Calculated properties

Measurements on Sr3B2S6 (C2/c) find a volume of 23.05 Å³/atom (diffraction). At the r2SCAN meta-GGA level, Sr3B2S6 (C2/m, #12) shows a mean atomic volume of 24.0 Å^3/atom.
According to r2SCAN meta-GGA, Ca4PdPt (C2/c, #15) has a mean atomic volume of 28.0 Å^3/atom.